Simulation summary

crystal  symmetry  case  functional  remark  result  lab value
BaSrCa₂P₂O  I4mm  +1% uniaxial strain along [001], other dimensions held  PBEsol  -  strain energy per atom 0.689 meV atom⁻¹; uniaxial stress σ (positive in tension) 0.904 GPa  -
SrGa₂Se₂Te₂  Cccm  -  PBEsol  -  incompressibility 30 GPa  -
CuV₂O₆  P1̄  -  MACE-MPA-0 (machine-learned potential)  -  lowest zone-center optical phonon frequency (negative if imaginary) 96.27 cm-1  -
Gd₂Si₂O₇  C2/m  -  DD-r2SCANH  -  magnetic moment per atom 1.3 μB/atom  -
LaZnAsN  R3m  -  r2SCAN  -  room-temperature resistivity 73 μΩ·cm  -
YAlO3  Pnma  -0.8% biaxial strain in the (001) plane  HSE06  -  calculated direct band gap 7.312 eV  -
B₂CS  I4̄2d  -  evGW0@r2SCAN  -  calculated direct band gap 2.358 eV  -
Nb3WMo4  P4/mmm  -  LDA  -  N(E) within ~0.2 eV of EF 0.537 states/eV per atom  -
BeS₂  Pa3̄  -  N12  -  lowest zone-center optical phonon frequency (negative if imaginary) 207.4 cm-1; direction-averaged optical dielectric constant 8.520; mean long-wavelength refractive index 2.919; birefringence (ne − no) 0.000  -
MgZn2S3  Imm2  -  PET-OMAD-S (machine-learned potential)  -  atomic volume 20 A^3/atom  -
MoB₂  P6₃/mmc  -  HSE06  -  atomic volume 9 A^3/atom  MoB2 (P6/mmm): volume = 8.27 Å³/atom (diffraction)
Li₂GeF₆  P3̄1m  on the lattice of Li2PbF6  mBEEF  -  calculated bandgap energy 6.7 eV  -
InGa₅P₆  P3m1  -  PBEsol  -  elastic stiffness constant C13 36.52 GPa; elastic stiffness constant C33 179.4 GPa; elastic stiffness constant C44 38.19 GPa; polycrystalline Poisson's ratio ν (Hill average) 0.254; Vickers hardness (empirical model) 7.127 GPa; aggregate compressional wave velocity VP 5.779 km s⁻¹  -
NaSr₂AsO  P4/mmm  -  rMS-RPBEl  -  hole effective mass (harmonic mean over directions) 0.231 m₀  -
Sr₂Mg₂SiGe  Pmc2₁  -  r2SCAN  -  enthalpy of formation -0.5 eV atom⁻¹  -
α-CuInSe₂  -  at 4 GPa  r2SCANh  -  calculated direct band gap 0.781 eV  CuInSe2 (chalcopyrite, I-42d) at ambient pressure: band gap = 1.02 eV
SrMgS2O8  R-3  -  PBEsol  without LO-TO splitting  top zone-centre optical mode 1152 cm-1  -
Ti2BC  Amm2  -  r2SCAN  -  atomic volume 10 A^3/atom  -
Cu₂Al  Cmc2₁  -  LDA  -  atomic volume 12 A^3/atom  -
YTa₂Rh₃  P4/mmm  -  HSE06  -  N(E) within ~0.2 eV of EF 0.633 states/eV per atom  -
Ba₂SnPbO₆  C2/m  -2% uniaxial strain along [100]  PBEsol+D3(BJ)  -  strain energy per atom 3.340 meV atom⁻¹; uniaxial stress σ (positive in tension) -3.611 GPa  -
Ca₂Ni  I4/mcm  on the lattice of Ca2Rh  HISS+SOC  -  calculated bandgap energy 0.0 eV  -
Pb3CdSe2Te2  R3m  -  OFR2  -  atomic volume 29 A^3/atom  -
Cu₂Al₃GaO₈  R3̄m  -  MACE-MPA-0 (machine-learned potential)  -  Hill shear modulus 65.64 GPa; VRH Young's modulus 174.7 GPa; frequency of the highest optical mode at Γ in the computed cell 659.8 cm-1; CuAl₂O₄–CuGa₂O₄ mixing energy (Fd3̄m endmembers as reference) 5.625 meV atom⁻¹; polycrystalline Poisson's ratio ν (Hill average) 0.331; aggregate compressional wave velocity VP 7.337 km s⁻¹  -